First-principles data

* hexagonal YAlO3 in P63/mmc, hexagonal: DFT-r2SCAN ρ 4.63 g/cm^3, E_hull (compound itself excluded from the hull) 113 meV atom⁻¹, cohesive energy E_c 6.77 eV/atom [observed: YAlO3 (perovskite, Pnma): density 5.37 g/cm³ (single crystal)]
* Na2GeSeCl2 in P21/m, monoclinic: r2SCAN+rVV10 smallest vertical gap to the next band up among states near the conduction band edge 0.19 eV, minimum splitting between the top two valence bands near the VBM 0.16 eV, magnitude of the exchange splitting of the conduction band edge 0.00 eV, energy separation between the VBM and the opposite-spin valence band edge 0.00 eV, max(⟨m_e*⟩, ⟨m_h*⟩) 0.26 m0
* calcite-type ScBO3 in R-3c, rhombohedral: DFT-r2SCAN ρ 3.44 g/cm^3, E_hull (compound itself excluded from the hull) -18 meV atom⁻¹, cohesive energy E_c 7.02 eV/atom [observed: density 3.45 g/cm³ (calcite type)]
* Pd5SiBi in P4/mmm, tetragonal: DFT-r2SCAN E_form -0.46 eV/atom
* Lu2IrPd in Pmc21: DFT-r2SCAN ρ 13.30 g/cm^3, E_hull (compound itself excluded from the hull) 87 meV atom⁻¹, cohesive energy E_c 5.91 eV/atom, total density of states (TDOS) at E_F 0.44 per eV per atom
* PdTe in R-3m, rhombohedral: DFT-PBEsol resistivity ρ at 300 K 19.3 μΩ cm [observed: PdTe (NiAs-type hexagonal, P63/mmc): resistivity 61.7 μΩ cm (single crystal, 300 K, four-probe resistivity)]
* SrAu2Zn3 in P6/mmm: DFT-PBEsol ρ 9.88 g/cm^3, total density of states (TDOS) at E_F 0.43 per eV per atom
* CaTi5Pd2 in P4/mmm: DFT-r2SCAN ρ 5.63 g/cm^3, E_hull (compound itself excluded from the hull) 74 meV atom⁻¹, cohesive energy E_c 4.49 eV/atom, total density of states (TDOS) at E_F 0.92 per eV per atom
* Th2Al2C3 in C2/m, monoclinic: DFT-r2SCAN rms Fermi velocity 3.01 10⁵ m/s
* Ca3Lu2Hf3O12 in Ia-3d, cubic: DFT-HSE06 theoretical smallest direct band-gap energy E_g,dir 5.53 eV, theoretical SOC-corrected band gap 5.51 eV
* ScTi3C4 in R-3m, rhombohedral: DFT-r2SCAN net magnetization 0.00 μ_B/atom
* Zr3CdN in Pm-3m, cubic: DFT-PBEsol logarithmic average phonon frequency ω_log 15.9 meV, London penetration depth λ_L in the clean limit 70 nm, coherence length ξ of the defect-free superconductor 1192 nm, twice the first moment of the Eliashberg function α²F(ω) 187 meV²
* Nb3CAs2 in P63/mmc: r2SCAN+rVV10 net magnetization 0.00 μ_B/atom
* LaB2C4 in Cmmm: a learned potential, Reuss's bound at 300 K, on a structure that the potential relaxed and DFT didn't Reuss bulk modulus at room temperature from a machine-learning interatomic potential 127.1 GPa
* KCu3Se2 in P-3m1, trigonal: r2SCAN+rVV10 (remark: without LO-TO splitting) maximum zone-center phonon frequency (no LO-TO splitting) 343 cm-1
* Al2Se3 in Cc, monoclinic: DFT-HSE06 cell volume per atom 25.5 Å³ per atom [observed: volume 24.63 Å³/atom (diffraction)]